Calculated properties

Q: What does TM give for ordered Li3As0.5Sb0.5 (P-6m2)?
A: The computed energy band gap is 0.36 eV.

Task: estimate the r2SCAN result for Ag2CdGeCl6 (R3).
Answer: heat of formation -0.90 eV/atom

Q: What does r²SCAN-L give for Hf2NbV5S12 (P1) (remark: doubtful)?
A: The CBM effective mass is 1.49 m_0.

Task: estimate the TM result for PbZn3Se4 (P-43m).
Answer: computed smallest direct gap 1.622 eV

Task: estimate the r2SCAN result for TiRuRhIn (F-43m).
Answer: cell parameter a 6.264 Å, crystallographic density D_x 9.909 g/cm3 and ⟨d_NN⟩ 2.712 Å

Q: What does GFN1-xTB (tight binding) give for SiC (Imm2) (at 15 GPa)?
A: The cell volume per atom is 10.9 Å³ per atom.
As measured, SiC (R3m) at ambient pressure has a volume of 10.36 Å³/atom (diffraction).

Task: estimate the SevenNet-l3i5 (machine-learned potential) result for CoGaGe (F-43m).
Answer: lowest ω_opt(Γ) (< 0 if imaginary) 142.9 cm⁻¹

Task: estimate the WC result for LiNa2BN2 (I4/mmm).
Answer: CBM effective mass 0.47 m_0